We ran RPBE on monoclinic B1 Os2 Sb1 (P2_1, no. 4) and found that its V/N is 17 Å³ per atom. We ran SCC-DFTB (tight binding) on hexagonal diamond Si (under biaxial strain of +1% in the (10-10) plane, other dimensions fixed) and found that its lowest zone-center optical phonon frequency (negative if imaginary) is 127.9 cm-1. We ran MEAM (force field) on orthorhombic Fe-Co-Ni compound Fe4Co3Ni (Cmmm, no. 65) and found that its G_VRH is 69.18 GPa, its Hill Young's modulus EH is 186.8 GPa, its ν_VRH is 0.351, its longitudinal sound speed in the polycrystalline material is 6.056 km s⁻¹, its polycrystalline transverse sound velocity is 2.905 km s⁻¹ and its Debye temperature from elastic constants is 429.4 K. When orthorhombic scandium hafnium oxide Sc2HfO5 (Cmc2_1, no. 36) (-2.4% uniaxial deformation along [100]) is calculated with PBEsol (remark: doubtful), the harmonic mean of the directional hole effective masses is 1.186 m_0. We ran HSE06 on rhombohedral Al1 Ga1 In1 O6 Sc1 (R3, no. 146) (+0.75% uniaxial deformation along [0001]) and found that its theoretical Eg is 5.1 eV. We ran PET-MAD-S 1.6 (machine-learned potential) on wurtzite GaAs (P6_3mc, no. 186) and found that its E − E(NiAs-type) is -438.5 meV atom⁻¹. We ran PBE on antifluorite Be2C (+1.5% uniaxial deformation along [110]) and found that its theoretical Eg is 1.1 eV. We ran r2SCAN on tetragonal barium calcium tin oxide BaCaSn2O6 (P4/mmm, no. 123) (keeping the BaPbSn2O6 lattice) (remark: doubtful) and found that its harmonic mean of the directional hole effective masses is 1.731 m_0. We ran HSEsol on rhombohedral Cd4 Se1 Te6 Zn3 (R3m, no. 160) and found that its theoretical Eg is 1.2 eV. We ran PBEsol on 1T-HfSe2 (P-3m1) (remark: doubtful: it includes the strain energy of another functional's geometry) and found that its ΔHf is -1.4 eV/atom. When cubic Pb-Li-Sn compound PbLi2Sn (Fm-3m, no. 225) is calculated with PBE (remark: without LO-TO splitting), the maximum zone-center phonon frequency (no LO-TO splitting) is 254 cm-1. When tetragonal barium zirconium manganese oxide Ba4Zr3MnO12 (P4/mmm, no. 123) is calculated with PBE+U, the magnetic moment per atom is 0.2 μB per atom. When tetragonal potassium indium telluride KInTe2 (I4/mcm, no. 140) is calculated with PBEsol, the electron band mass is 0.29 m_0. When rhombohedral Na2 Nb2 O3 Te3 (R3m, no. 160) is calculated with PBE, the volumetric mass density is 5.117 g/cm³, the avg. NN distance rNN is 2.505 Å, the cell parameter a is 6.397 Å, the length of lattice vector c is 18.20 Å and the mean distance between the Te site and its first-shell neighbors is 2.951 Å. When trigonal magnesium cadmium zinc oxide MgCd2Zn3O6 (P3m1, no. 156) is calculated with PBE (remark: doubtful: the gap is so narrow that the bands may be inverted), the harmonic mean of the directional hole effective masses is 0.513 m_0. We ran PBEsol on rhombohedral Cd8 S3 Se5 (R3m, no. 160) and found that its V/N is 27 Å³ per atom. We ran PET-MAD-S 1.6 (machine-learned potential) on rhombohedral tin carbide SnC (R3m, no. 160) and found that its V/N is 16 Å³ per atom. When orthorhombic Co5 Ge2 Pd1 Si1 (Amm2, no. 38) is calculated with PBE, the electronic DOS in a window of about ±0.2 eV centered on the Fermi energy is 0.812 states/eV per atom, the electron spin polarization in an energy window around EF is -45.76 % and the highest spin magnetic moment among all atomic sites is 1.028 Bohr magnetons. When monoclinic Mo2 S1 Se3 (P2/m, no. 10) (+3% shear deformation between [010] and [001]) is calculated with HSE06@PBE, the theoretical Eg is 1.2 eV. Experimentally, Ru (P63/mmc) has a volume of 13.55 Å³/atom (diffraction). When Ru (Im-3m) is calculated with PBE, the V/N is 14 Å³ per atom. When tetragonal Ge1 Si9 (I-4, no. 82) is calculated with Tersoff (force field), the bulk elastic modulus is 95 GPa. When CdMnSe2 (Cm) is calculated with rev-vdW-DF2+U, the highest spin magnetic moment among all atomic sites is 4.501 Bohr magnetons. In experiments on unstrained HgGa2S4 (I-4), the smallest direct gap is 2.85 eV (single crystal, 300 K, approximate, onset of direct transitions, Schottky barrier photosensitivity spectrum). We ran HSE06@PBE on defect chalcopyrite HgGa2S4 (I-4) (+2% uniaxial strain along [001], other dimensions held) and found that its theoretical minimum vertical band gap is 2.640 eV. Experiment gives LaLuO3 (Pnma) an optical gap of 5.6 eV (perovskite). We ran HSE06@PBE on orthorhombic LaLuO3 (remark: doubtful) and found that its theoretical Eg is 7.5 eV. When Nb3RuCN2 (I4mm) (at 6 GPa) is calculated with r2SCAN, the change in cell volume is -1.949 %. We ran LDA (VWN) on a sheet of Zr2S3Se (+1.6% biaxial strain in its plane) and found that its theoretical minimum vertical band gap is 0.996 eV. When rhombohedral hafnium carbide Hf8C5 (R-3m, no. 166) (keeping the Ti8C5 lattice) is calculated with r2SCAN, the theoretical Eg is 0.0 eV. We ran PBE on trigonal ruthenium zirconium nickel silicide RuZr3Ni2Si3 (P3m1, no. 156) and found that its ΔHf is -0.5 eV/atom. We ran LAK on orthorhombic titanium tantalum oxide TiTaO4 (Cmmm, no. 65) (under an applied pressure of 10 GPa) and found that its electronic DOS in a window of about ±0.2 eV centered on the Fermi energy is 0.404 states/eV per atom, its electron spin polarization in an energy window around EF is 70.66 % and its highest spin magnetic moment among all atomic sites is 0.472 Bohr magnetons. We ran RPBE on orthorhombic Sb1 Se10 Ta3 (Pmm2, no. 25) and found that its ΔHf is -0.2 eV/atom. Experimentally, PtS2 (P-3m1) has a highest zone-centre phonon of 343 cm⁻¹ (film, Raman). We ran GFN1-xTB (tight binding) on trigonal platinum sulfide PtS2 (P-3m1, no. 164) (biaxial ε∥ = -1%, (0001) plane) (remark: without LO-TO splitting) and found that its maximum zone-center phonon frequency (no LO-TO splitting) is 249 cm-1. When trigonal gallium aluminum nitride GaAlN2 (P3m1, no. 156) (biaxial ε∥ = +2%, (0001) plane) is calculated with r2SCAN, the theoretical Eg is 3.2 eV.